Q: What does PET-OMAD-S (machine-learned potential) give for Pb3C2Ge (I-4m2, #119)?
A: The shear modulus (Hill average) is 27.51 GPa, the Young's modulus (Hill average) is 72.16 GPa, the elastic constant C11 is 99.64 GPa, the elastic constant C12 is 43.37 GPa, the elastic constant C13 is 49.67 GPa and the elastic constant C33 is 89.13 GPa.

Task: estimate the r2SCAN result for InGaO3 (R32, #155).
Answer: shear modulus (Hill average) 81.18 GPa, Young's modulus (Hill average) 214.8 GPa, elastic constant C11 345.8 GPa, elastic constant C12 175.6 GPa and elastic constant C13 128.5 GPa

Q: What does GFN1-xTB (tight binding) give for ordered Sn0.625Si0.375 (P3m1, #156)?
A: The shear modulus (Hill average) is 17.20 GPa, the Young's modulus (Hill average) is 47.35 GPa, the elastic constant C11 is 83.20 GPa, the elastic constant C12 is 48.95 GPa, the elastic constant C13 is 51.28 GPa and the elastic constant C33 is 114.5 GPa.

Q: What does SevenNet-l3i5 (machine-learned potential) give for ordered Ge0.2Si0.8C (I-4, #82)?
A: The shear modulus (Hill average) is 126.1 GPa, the Young's modulus (Hill average) is 311.4 GPa, the elastic constant C11 is 333.1 GPa, the elastic constant C12 is 108.6 GPa, the elastic constant C13 is 146.0 GPa and the elastic constant C33 is 295.9 GPa.

Task: estimate the MACE-MPA-0 (machine-learned potential) result for Zr2Ti3N5 (C2/m).
Answer: shear modulus (Hill average) 126.5 GPa, Young's modulus (Hill average) 322.3 GPa, Poisson's ratio (Hill average) 0.275, longitudinal speed of sound in a polycrystal 8.153 km/s, transverse speed of sound in a polycrystal 4.545 km/s and elastic Debye temperature 682.8 K

Task: estimate the SevenNet-l3i5 (machine-learned potential) result for Ta2VCN2 (P3m1).
Answer: shear modulus (Hill average) 137.3 GPa, Young's modulus (Hill average) 358.8 GPa, elastic constant C11 474.9 GPa, elastic constant C12 233.0 GPa, elastic constant C13 157.4 GPa and elastic constant C33 761.3 GPa

Q: What does SevenNet-l3i5 (machine-learned potential) give for TiMoCo4 (P-6m2, #187)?
A: The shear modulus (Hill average) is 66.42 GPa, the Young's modulus (Hill average) is 180.1 GPa, the elastic constant C11 is 336.1 GPa, the elastic constant C12 is 151.1 GPa, the elastic constant C13 is 149.7 GPa and the elastic constant C33 is 300.4 GPa.

Task: estimate the MACE-MPA-0+D3(BJ) (machine-learned potential) result for Be2HgZn3S6 (P3m1, #156).
Answer: shear modulus (Hill average) 29.39 GPa, Young's modulus (Hill average) 78.50 GPa, elastic constant C11 117.7 GPa, elastic constant C12 56.90 GPa, elastic constant C13 51.19 GPa and elastic constant C33 168.6 GPa

Q: What does SevenNet-l3i5 (machine-learned potential) give for Ca2ZnGe (Fmmm)?
A: The shear modulus (Hill average) is 18.46 GPa, the Young's modulus (Hill average) is 47.83 GPa and the highest zone-centre vibration of the computed cell is 194.5 cm⁻¹.

Task: estimate the PBE result for CaMg2N2 (P-3m1, #164).
Answer: shear modulus (Hill average) 73.12 GPa, Young's modulus (Hill average) 176.8 GPa, elastic constant C11 212.1 GPa, elastic constant C12 60.12 GPa and elastic constant C13 51.67 GPa

Task: estimate the MACE-MPA-0 (machine-learned potential) result for Mg2CdZn3O6 (P3m1, #156).
Answer: shear modulus (Hill average) 33.63 GPa, Young's modulus (Hill average) 91.82 GPa, elastic constant C11 161.3 GPa, elastic constant C12 90.66 GPa, elastic constant C13 85.84 GPa and elastic constant C33 174.1 GPa

Task: estimate the PBE+U result for SnZrO3 (Pm-3m, #221).
Answer: shear modulus (Hill average) 73.39 GPa, Young's modulus (Hill average) 190.5 GPa, elastic constant C11 297.2 GPa, elastic constant C12 87.45 GPa and elastic constant C44 57.60 GPa

Q: What does PET-OMat-S (machine-learned potential) give for LaZn (Pm-3m)?
A: The shear modulus (Hill average) is 17.70 GPa, the Young's modulus (Hill average) is 46.80 GPa, the elastic constant C11 is 52.81 GPa, the elastic constant C12 is 39.16 GPa, the elastic constant C44 is 32.80 GPa and the Poisson's ratio (Hill average) is 0.322.

Q: What does PET-MAD-S 1.6+D3(BJ) (machine-learned potential) give for Sn3PtS6Se2 (Cm, #8)?
A: The shear modulus (Hill average) is 24.48 GPa, the Young's modulus (Hill average) is 61.42 GPa and the Poisson's ratio (Hill average) is 0.254.

Q: What does PBE give for sphalerite ZnSe?
A: The shear modulus (Hill average) is 27.42 GPa, the Young's modulus (Hill average) is 70.94 GPa, the elastic constant C11 is 80.34 GPa, the elastic constant C12 is 45.71 GPa and the elastic constant C44 is 37.32 GPa.
Measurements on it find a shear modulus of 29 GPa (polycrystal, 298 K), a Young's modulus of 70 GPa (polycrystal, CVD), a C11 of 87.2 GPa (zinc blende), a C12 of 48.81 GPa (cubic, single crystal, 298 K, constant E) and a C44 of 39.84 GPa (cubic, single crystal, 300 K, ultrasonic).

Task: estimate the PET-OMat-S (machine-learned potential) result for MnAgGe (I4/mmm).
Answer: shear modulus (Hill average) 18.65 GPa, Young's modulus (Hill average) 50.79 GPa, elastic constant C11 80.41 GPa, elastic constant C12 63.13 GPa, elastic constant C13 36.60 GPa and elastic constant C33 117.8 GPa

Q: What does SevenNet-0 (machine-learned potential) give for Sr2TiBiO6 (P4/mmm, #123)?
A: The shear modulus (Hill average) is 69.82 GPa, the Young's modulus (Hill average) is 176.5 GPa, the elastic constant C11 is 250.2 GPa, the elastic constant C12 is 54.48 GPa, the elastic constant C13 is 64.34 GPa and the elastic constant C33 is 255.6 GPa.

Q: What does r2SCAN give for Cu2O (Pn-3m, #224)?
A: The shear modulus (Hill average) is 7.34 GPa, the Young's modulus (Hill average) is 21.62 GPa, the elastic constant C11 is 138.9 GPa, the elastic constant C12 is 121.3 GPa and the elastic constant C44 is 6.50 GPa.
Measurements on it find a shear modulus of 10.3 GPa (Cu2O type, 293 K, Hill average from single-crystal elastic constants, ultrasonic pulse), a Young's modulus of 30.12 GPa (cuprite), a C11 of 121 GPa (cuprite, simple cubic, quoted earlier experiment), a C12 of 108.6 GPa (cuprite, 293 K) and a C44 of 10.9 GPa (4 K, ultrasonic pulse echo).

Task: estimate the r2SCAN result for zinc-blende Sn0.5Ge0.5.
Answer: shear modulus (Hill average) 36.11 GPa, Young's modulus (Hill average) 88.78 GPa, elastic constant C11 89.01 GPa, elastic constant C12 37.45 GPa and elastic constant C44 45.27 GPa

Q: What does PET-OMat-S (machine-learned potential) give for K (Im-3m, #229)?
A: The shear modulus (Hill average) is 1.68 GPa, the Young's modulus (Hill average) is 4.41 GPa, the elastic constant C11 is 5.25 GPa, the elastic constant C12 is 3.30 GPa, the elastic constant C44 is 2.41 GPa and the Poisson's ratio (Hill average) is 0.314.
In experiments on K (Im-3m), the shear modulus is 1.27 GPa (bcc, 90 K), the Young's modulus is 3.4 GPa, the C11 is 3.71 GPa (single crystal, 298 K), the C12 is 3.14 GPa (A2, single crystal, 298 K, adiabatic), the C44 is 1.88 GPa (cubic, single crystal, 295 K) and the Poisson's ratio is 0.381 (Voigt-Reuss-Hill average of measured elastic constants).

Task: estimate the SevenNet-0 (machine-learned potential) result for BaSrNbZrO6 (Pmmm, #47).
Answer: shear modulus (Hill average) 57.55 GPa and Young's modulus (Hill average) 153.4 GPa

Task: estimate the PET-OMAD-S+D3(BJ) (machine-learned potential) result for CdBrI (P-4m2).
Answer: shear modulus (Hill average) 6.93 GPa, Young's modulus (Hill average) 18.55 GPa, elastic constant C11 36.69 GPa, elastic constant C12 10.24 GPa, elastic constant C13 16.35 GPa and elastic constant C33 19.29 GPa

Task: estimate the PBE result for Rb3K3Cu2O2 (P-4m2, #115).
Answer: shear modulus (Hill average) 9.69 GPa, Young's modulus (Hill average) 24.04 GPa, elastic constant C11 33.26 GPa, elastic constant C12 6.51 GPa and elastic constant C13 6.57 GPa

Q: What does EAM (force field) give for FePtPdNi (P2/m, #10)?
A: The shear modulus (Hill average) is 53.31 GPa, the Young's modulus (Hill average) is 146.6 GPa, the Poisson's ratio (Hill average) is 0.375, the longitudinal speed of sound in a polycrystal is 4.446 km/s, the transverse speed of sound in a polycrystal is 1.991 km/s and the elastic Debye temperature is 285.6 K.